Calculated properties

ordered W0.5Mo0.5N (space group P3m1, trigonal)
functional: PBEsol
remark: without LO-TO splitting
highest phonon wavenumber at q = 0 (without LO–TO splitting): 737 1/cm

ordered Sn0.5Ge0.5 (space group P-3m1, trigonal)
functional: PBEsol
C13: 31.23 GPa
C33: 102.7 GPa
C44: 21.09 GPa
Poisson's ratio (Voigt–Reuss–Hill average): 0.313
theoretical Vickers hardness (Hv, empirical model): 3.179 GPa
longitudinal acoustic velocity (polycrystalline average): 3.732 km s⁻¹

body-centered cubic Li, 1 GPa
functional: PBEsol
λe-ph: 0.525
electronic mean free path at room temperature: 11.11 nm
lab value: Li (phase not stated) at ambient pressure: electron–phonon coupling constant = 0.45 (point-contact (transport-like) lambda, free-electron model, point-contact spectroscopy)

BeNi (space group Pm-3m)
functional: PBEsol
volume per atom: 8.6 Å^3/atom

Ga2AlP2As (space group I-4m2, tetragonal)
functional: LDA
remark: doubtful
me*: 0.35 m_e

SrGaGeH (space group P3m1)
functional: PW91
hole effective mass mh* harmonically averaged over directions: 0.330 m_e

wurtzite SiC, (0001)-plane biaxial strain: +1.6%
functional: PBEsol
remark: without LO-TO splitting
highest phonon wavenumber at q = 0 (without LO–TO splitting): 813 1/cm
lab value: unstrained SiC (3-layer polytype, F-43m): highest zone-centre phonon = 795 cm⁻¹ (Raman)

rock-salt SrS (space group Fm-3m), -1.2% uniaxial strain along [111]
functional: PET-MAD-S 1.6+D3(BJ) (machine-learned potential)
strain energy Es: 0.951 meV/atom
uniaxial stress σ (positive in tension): -0.876 GPa

antifluorite Na2Te
functional: GW (G0W0 from PBEsol)
calculated lowest direct band-gap energy E_dir: 3.477 eV

α-Ta
functional: r²SCAN
electrical resistivity at 300 K: 14.4 μΩ-cm
lab value: resistivity = 13.5 μΩ cm (298 K)

D019 ZrNi3 (space group P63/mmc)
functional: PET-OMat-S (machine-learned potential)
volume per atom: 13.1 Å^3/atom
lab value: volume = 13.27 Å³/atom (diffraction)

zinc-blende InP (space group F-43m)
functional: PET-OMAD-S (machine-learned potential)
compression modulus: 63 GPa
lab value: bulk modulus = 71 GPa (cubic)